AlBaGeH (No. 156), under uniaxial strain of +1.6% in the [0001] direction, other dimensions fixed | SevenNet-0 (machine-learned potential) | energy relative to the unstrained cell: 0.768 meV/atom | uniaxial stress, positive in tension: 0.698 GPa
TaNbB2 (P4/mmm) | PBEsol | elastic Debye temperature: 587.1 K
As4BrKO6 (No. 191) | LDA (remark: doubtful) | hole mass (harmonic mean over directions): 0.994 m_e
magnesium carbodiimide (No. 166) | r2SCAN | density: 2.472 g/cm³ | mean distance to the nearest neighbour: 1.467 Å | lattice constant a: 3.255 Å | lattice constant c: 14.13 Å | mean distance from the Mg site to its 6 nearest neighbours: 2.192 Å [lab value: a = 3.273, c = 14.128 Å (powder X-ray diffraction)]
FeAs2 (Pnnm), +1.5% uniaxial strain along [100] | r2SCAN | mean electron effective mass: 1.24 electron masses
CdSSeSn (No. 160), same cell size and shape as PbSnSSe | HSE06 | calculated band gap: 0.89 eV
AuAg2Cd (P-3m1) | PBEsol | lowest optical phonon at the zone centre (negative if imaginary): 45.99 cm⁻¹ | resistivity from phonons at 300 K (in the basal plane): 3.942 μΩ cm | resistivity from phonons at 300 K (along c): 3.847 μΩ cm | electron-phonon coupling constant λ: 0.207 | electrons' mean free path at 300 K: 27.62 nm
perovskite-type BLaRh3 | PET-OMAD-S (machine-learned potential) (remark: without LO-TO splitting) | highest zone-center phonon frequency: 451 cm⁻¹
C4HfTa3 (No. 139) | PET-OMAD-S (machine-learned potential) | elastic constant C44: 113.2 GPa | Poisson's ratio (Hill average): 0.267 | longitudinal speed of sound in a polycrystal: 5.936 km/s | transverse speed of sound in a polycrystal: 3.346 km/s | elastic Debye temperature: 495.2 K
MgO (Fm-3m) | PBEsol | volume: 9.3 Å³ per atom [lab value: volume = 9.34 Å³/atom (diffraction)]
CaNi2P2 (No. 139) | PBEsol | volume: 13.8 Å³ per atom
C3Ta2Ti (No. 71) | LDA | volume: 10.4 Å³ per atom